| compound | symmetry | system | theory | volume [Å³/atom] | observed |
|---|---|---|---|---|---|
| Sn4Ge2SeTe5 | P3m1 | - | GGA-PBE | 30.5 | - |
| AgHg2GaO4 | P2/m | - | GGA-PBEsol | 14.2 | - |
| PrVGe3 | P63/mmc | - | GGA-PBE | 19.3 | - |
| Cd3MnS4 | Pmm2 | - | MACE-MPA-0 (machine-learned potential) | 25.2 | - |
| In2S4Zn | Fd-3m | +1.6% [111] uniaxial strain | PET-OMAD-S (machine-learned potential) | 21.3 | unstrained In2S4Zn (Fd-3m): volume = 21.21 Å³/atom (diffraction) |
| TeMoO6 | P4/mmm | - | GGA-PBE | 13.8 | - |
| HfN2Ta | P-6m2 | - | GGA-PBEsol | 10.9 | - |
| Ag3Fe | Fm-3m | - | r²SCAN | 16.3 | - |
| Ga4Li2PtRh | R-3m | +2% isotropic strain within the (0001) plane | r²SCAN | 14.3 | - |
| Ge2Si2TaZr3 | Pm | - | LAK | 18.0 | - |
| V7BiO12 | Cm | - | PBE+U | 11.2 | - |
| HfLa2N2Te2 | P-6m2 | - | GGA-PBE | 23.3 | - |
| ordered In2Hf0.5Zr0.5SiO7 | Cm | - | DFT-LDA | 13.1 | - |
| LaO6SbSc2 | R32 | at a pressure of 4 GPa | PET-MAD-S 1.6 (machine-learned potential) | 12.7 | - |
| CO4Sn | P4/nbm | - | DFT-LDA | 8.3 | - |
| Mo4Se5Te3 | P3m1 | - | PBE+D3(BJ) | 21.2 | - |